Calculated properties

We ran r²SCAN on Ti4SnC2Se (P-6m2, no. 187) and found that its formation energy is -1.0 eV atom⁻¹.

We ran r²SCAN on MgHg4SeTe4 (R3m) and found that its cell volume per atom is 34 A^3/atom.

When Nb2Os3Sn2 (R3m, no. 160) is calculated with HSE, the formation energy is -0.3 eV atom⁻¹.

We ran r²SCAN+D3(BJ) on BeAl2P2 (P63/mmc) and found that its cell volume per atom is 17 A^3/atom.

When VPtS3Se (P3m1, no. 156) (alternating spin-up and spin-down (10-10) planes) is calculated with r²SCAN+D3(BJ), the near-Fermi-level density of states (DOS, window half-width ≈ 0.4 eV) is 0.389 states/eV per atom, the maximum spin magnetic moment on a single atom is 1.237 μ_B and the relative energy vs. FM start is 58.92 meV per V atom.

We ran r²SCAN+D3(BJ) on C30H10F6N2O4S2 (P21/c) (at 4 GPa) and found that its longest H bond length in the first coordination shell is 1.080 angstrom and its volumetric change is -14.42 %.

When Ti5Co4Ag (P4/mmm, no. 123) (+0.5% uniaxial strain parallel to [110]) is calculated with PBEsol+DMFT, the largest persistent d-electron local moment in the paramagnet is 0.419 μ_B, the maximum instantaneous local moment of a d shell is 1.687 μ_B and the quasiparticle mass enhancement 1/Z is 1.518.

We ran GGA-PBEsol on La4PTe2O (P2/m, no. 10) and found that its formation energy is -1.8 eV atom⁻¹.

When ZnSnSe3 (R-3, no. 148) is calculated with GGA-PBEsol, the elastic stiffness constant C33 is 23.65 GPa, the elastic stiffness constant C44 is 4.69 GPa and the ν (Hill average) is 0.308.

We ran PET-OMAD-S+D3(BJ) (machine-learned potential) on thoreaulite (Ta2SnO6) (+2% uniaxial strain parallel to [010]) and found that its elastic strain energy is 2.275 meV atom⁻¹ and its stress along the uniaxial loading direction (positive for tension) is 2.939 GPa.

When MgMnRu2 (R-3m, no. 166) is calculated with CHGNet 0.3.0 (machine-learned potential), the cell volume per atom is 14 A^3/atom.

When C28H18N6 (P-1, no. 2) (P = 1.5 GPa) is calculated with HSE06+D3(BJ), the computed bandgap is 0.5 eV.

When Sb4Te3 (R-3m) is calculated with r²SCAN+D4, the cell volume per atom is 32 A^3/atom.

We ran rVV10 on C4H5NO4Se (P-1, no. 2) (same cell size and shape as C4H5NO4S) (remark: doubtful) and found that its hole conductivity effective mass (directional harmonic mean) is 3.547 m_e.

We ran AM05 on YAuO2 (P6_3/mmc, no. 194) (under uniaxial strain of +3% in the [11-20] direction, other dimensions fixed) and found that its hole conductivity effective mass (directional harmonic mean) is 0.818 m_e.

We ran MGGAC on ZrAuCuIn (F-43m, no. 216) and found that its computed bandgap is 0.0 eV.

Measurements on HoAl2 (Fd-3m) find an ordered moment of 8.6 μB (for Ho, polarized neutron diffraction). We ran WC on cubic Laves phase HoAl2 (remark: not the ground state) and found that its near-Fermi-level density of states (DOS, window half-width ≈ 0.2 eV) is 5.437 states/eV per atom, its spin polarization ratio near the Fermi energy is -88.54 % and its maximum spin magnetic moment on a single atom is 3.591 μ_B.

We ran HSE on InGaAl5P7 (R3m) and found that its lattice parameter a is 3.912 angstrom, its unit cell dimension c is 67.17 angstrom, its ρ is 3.001 g cm⁻³, its mean nearest-neighbour distance is 2.377 angstrom, its shortest P nearest-neighbour distance is 2.353 angstrom and its longest P bond length in the first coordination shell is 2.547 angstrom.

When B7P3As2Sb2 (R3m, no. 160) is calculated with r²SCAN (remark: doubtful: the gap is so narrow that the bands may be inverted), the hole conductivity effective mass (directional harmonic mean) is 0.332 m_e.

When PbMn4Se2Te3 (I-4m2) (on the lattice of PbCd4Se2Te3) is calculated with AM05, the computed bandgap is 0.5 eV.

We ran HISS on CsIBr (Cm, no. 8) (Cm-type order, 25% pairs of dissimilar atoms) and found that its computed bandgap is 3.0 eV.

When TiFe2Al (P4/mmm) is calculated with PET-OMat-S (machine-learned potential) (remark: without LO-TO splitting), the highest Γ-point phonon frequency is 345 1/cm.

When ordered MoS0.5Te1.5 (P3m1, no. 156) is calculated with rev-vdW-DF2, the lattice parameter a is 3.451 angstrom, the unit cell dimension c is 27.26 angstrom, the ρ is 7.167 g cm⁻³, the mean nearest-neighbour distance is 2.638 angstrom, the shortest S nearest-neighbour distance is 2.458 angstrom and the longest S bond length in the first coordination shell is 2.459 angstrom.

We ran PET-OMat-S (machine-learned potential) on Ba2ZnAsBi (Cmc21) and found that its formation energy is -0.8 eV atom⁻¹.

When Ni2GeSe4 (Fd-3m, no. 227) is calculated with HSE (remark: doubtful: the run may have ended in a false, metastable or unconverged electronic or spin state), the minimum optical phonon frequency ω_min at the Γ point (imaginary modes negative) is -97.48 1/cm.

When Fe3B (Pnma) (+1% biaxial strain in the (010) plane) is calculated with HSE, the net spin moment is 1.9 μ_B/atom.

When Sc3Hf2ZrIr6 (Cmmm, no. 65) is calculated with LDA+SOC, the formation energy is -0.9 eV atom⁻¹.

When Sr3NbFe2O9 (P-3m1, no. 164) is calculated with r²SCAN (remark: doubtful), the cell volume per atom is 12 A^3/atom.

We ran r²SCAN on BaCuO2 (Cmmm) (-0.8% uniaxial strain along [010]) and found that its longest Ba bond length in the first coordination shell is 2.881 angstrom and its mean lateral strain ε_lat is 0.196 %.

When CrPd9Au2 (I4/mmm, no. 139) (I4/mmm-type order, 56% pairs of dissimilar atoms) is calculated with r²SCAN (remark: doubtful), the net spin moment is 0.3 μ_B/atom.

We ran HSEsol on C4H8N10O8 (P-1, no. 2) and found that its computed minimum direct band gap is 3.791 eV.

We ran OFR2 on AlAsSSe3 (P1, no. 1) (+1.6% uniaxial strain parallel to [010]) and found that its cell volume per atom is 26 A^3/atom.